Simulation summary

DFT (LDA) predicts that an ultrathin sheet of Nb₂CS₂ (+1% uniaxial strain along the shortest lattice vector) has an average nearest-neighbor distance of 2.309 Å, a distance between the outermost atomic planes of 5.603 Å, a distance from sulfur to the closest atom in its first coordination shell of 2.473 Å, a distance from S to its farthest first-shell neighbor of 2.477 Å and a lateral strain ε_lat (in-plane) of -0.231 %.
DFT-r2SCAN gives monoclinic Sc₃B₅As₈ (Pm, #6) an E_f of -0.2 eV/atom.
PBE+D3(BJ) predicts that trigonal WNbSSe₃ (P3m1, #156) (biaxially strained by +2% in the (0001) plane) has a density of states N(E) averaged over approximately EF ± 0.2 eV of 0.503 states/eV per atom, a strain-induced change in total energy of 10.28 meV atom⁻¹ and a ⟨σ∥⟩ (tension positive) of 4.193 GPa.
PET-MAD-S 1.6 (machine-learned potential) gives orthorhombic Al₂InPAs₂ (Imm2, #44) (biaxially strained by +1.2% in the (010) plane) a strain-induced change in total energy of 2.975 meV atom⁻¹ and a ⟨σ∥⟩ (tension positive) of 1.635 GPa.
HSE06+D3(BJ)-ATM predicts that Hf2ZrTiO8 (C222) (+3.6% biaxial strain in the (001) plane, other dimensions held) has a calculated Eg^dir of 4.447 eV.
DFT-r2SCAN predicts that BaTiO3 (I4/m) (+2% biaxial strain in the (001) plane) has a strain-induced change in total energy of 3.657 meV atom⁻¹ and a ⟨σ∥⟩ (tension positive) of 2.100 GPa.
DFT-HSE06 predicts that chalcopyrite CuGaS2 (I-42d) (+2.4% biaxial strain in the (100) plane) has a calculated Eg^dir of 2.059 eV. Experimentally, unstrained CuGaS2 (chalcopyrite, I-42d) has a band gap of 2.4 eV.
GW (G0W0@PBEsol) gives monoclinic AlInCu₂O₄ (P2/m, #10) a calculated band gap of 2.2 eV.
DFT (LDA) gives cubic AlNi₄Ti (F4̄3m, #216) a density of states N(E) averaged over approximately EF ± 0.2 eV of 0.889 states/eV per atom.
r²SCAN+rVV10 gives Mo4Se3S5 (Cm) (-2.4% biaxial strain in the (100) plane) (remark: doubtful) a CBM effective mass of 0.51 m₀.
GW (G0W0@PBE) predicts that 3C-SiC (F-43m) (+2.25% biaxial strain in the (110) plane) has a calculated band gap of 1.9 eV. When unstrained SiC (3C, F-43m) is measured, the band gap is 2.36 eV (298 K).
PW91 gives rhombohedral NbKO₃ (R3m, #160) a calculated band gap of 2.1 eV.
DFT-r2SCAN gives In3GaN4 (Pm) (-1% biaxial strain in the (001) plane) a strain-induced change in total energy of 2.444 meV atom⁻¹ and a ⟨σ∥⟩ (tension positive) of -2.544 GPa.
DFT-PBEsol predicts that an ultrathin sheet of Mo₂WS₆ (+1.6% equibiaxial in-plane strain) has a strain-induced change in total energy of 7.342 meV atom⁻¹ and an avg. in-plane σ2D (tension > 0) of 2.667 N/m.
DFT-PBEsol gives bcc Fe (Im3̄m, #229) (initial structure: Fmmm) (remark: doubtful) an elastic stiffness coefficient c11 of 319.6 GPa and an elastic stiffness coefficient c12 of 167.5 GPa. Measurements on Fe (Im-3m) find a C11 of 230 GPa (bcc) and a C12 of 134.7 GPa (bcc, single crystal, 298 K).
BLYP predicts that SnO2 (P42/nmc) has a cell volume per atom of 13 Å3/atom. Experimentally, SnO2 (P42/mnm) has a volume of 11.92 Å³/atom (diffraction).